| formula | space group | system | functional | calculated smallest direct gap [eV] | observed |
|---|---|---|---|---|---|
| (010) orthorhombic tantalum pentoxide surface | #65 | thickness t = 13.1 Å | r2SCAN | 2.433 | bulk Ta2O5 (Amm2): band gap = 4.0 eV (powder, diffuse reflectance) |